Calculations on Ca5As5P3 in Cm, monoclinic with LDA yield an energy of formation of -0.94 eV per atom.

Calculations on TaHfC2 in R3m with r²SCAN yield an energy of formation of -0.68 eV per atom.

When TiNi2Ga (Fm-3m) is measured, the formation enthalpy is -170 kJ/mol (298 K, direct reaction calorimetry). With LDA, we obtain for TiNi2Ga in P4/mmm an energy of formation of -0.47 eV per atom.

Calculations on MoPtNi2 in I4/mmm, tetragonal with WC (remark: doubtful: it includes the strain energy of another functional's geometry) yield an energy of formation of -0.16 eV per atom.

With mBEEF, we obtain for HgZnSn2As4 in I-4, tetragonal (remark: doubtful: it includes the strain energy of another functional's geometry) an energy of formation of -0.14 eV per atom.

Measurements on AlAsO4 (P3121) find a formation enthalpy of -1431.1 kJ/mol (298.15 K). With LDA, we obtain for aluminum arsenate in I41/amd, tetragonal (remark: doubtful: it includes the strain energy of another functional's geometry) an energy of formation of -2.15 eV per atom.

Calculations on LiHfRhGe in F-43m, cubic with MS1 yield an energy of formation of -0.81 eV per atom.

Calculations on Ba2ZrTaO6 in P4/mmm with HSE (remark: doubtful: it includes the strain energy of another functional's geometry) yield an energy of formation of -3.16 eV per atom.